hexagonal BaPbP (space group P-6m2), cell parameters taken from SrPbP by DFT-r2SCAN => theoretical electronic band gap 0.00 eV
orthorhombic WMoO6 (space group Pmm2) by HSE06@PBE => theoretical electronic band gap 1.84 eV
rock-salt BaS, +2% axial strain along [110] at fixed cross-section by B3LYP => theoretical electronic band gap 3.61 eV [experiment: unstrained BaS (rock salt, Fm-3m): band gap 3.8 eV]
MoOS (space group F-43m), +5.4% shear strain between [001] and [110] by PBE0@PBE => theoretical electronic band gap 2.51 eV
monoclinic TaPt3S6Se2 (space group P2/m) by optB88-vdW => theoretical electronic band gap 0.00 eV
Ga2Al2BP5 (space group R3m), -4.5% uniaxial strain along [11-20], other dimensions held by DFT-PBE => theoretical electronic band gap 0.64 eV
orthorhombic Pb2ZrTiO6 (space group Pmm2) by DFT-HSE06 (remark: doubtful: the cell's symmetry or starting geometry may have kept it from a lower structure) => theoretical electronic band gap 3.44 eV
trigonal Ga2AlPAs2 (space group P3m1), ε_[0001] = -1.2%, uniaxial by PBE0@PBE => theoretical electronic band gap 2.21 eV
cubic ScN (space group F-43m), cell parameters taken from InN by DFT-HSE06 => theoretical electronic band gap 3.55 eV [experiment: unstrained ScN (Fm-3m): band gap 0.9 eV]
InAlNBr (space group R3m) by DFT (LDA) => theoretical electronic band gap 0.00 eV
orthorhombic Li3PO4 (space group Pmn21), cell parameters taken from Li3VO4 by DFT-PBE => theoretical electronic band gap 5.39 eV [experiment: unstrained Li3PO4 (Pnma): optical gap 8.37 eV (single crystal, 78 K, optical absorption edge at K = 100 cm-1)]
YScBN3 (space group Imm2) by DFT-r2SCAN => theoretical electronic band gap 1.10 eV
GaAs by GW (G₀W₀@PBE) => theoretical electronic band gap 0.58 eV [experiment: band gap 1.4 eV (cubic, 298 K)]
karrooite (MgTi2O5), +2.25% shear, axes [010] and [001] by DFT-PBEsol => theoretical electronic band gap 2.78 eV [experiment: unstrained MgTi2O5 (Cmcm): band gap 3.6 eV (298 K)]
Pb3SnRu2O9 (space group P4/mmm), +4.5% biaxial strain in the (001) plane by DFT-PBEsol => theoretical electronic band gap 0.00 eV
In2Ga2AlN5 (space group R3m), on the lattice of Sc2Ga2AlN5 by DFT (LDA) => theoretical electronic band gap 1.23 eV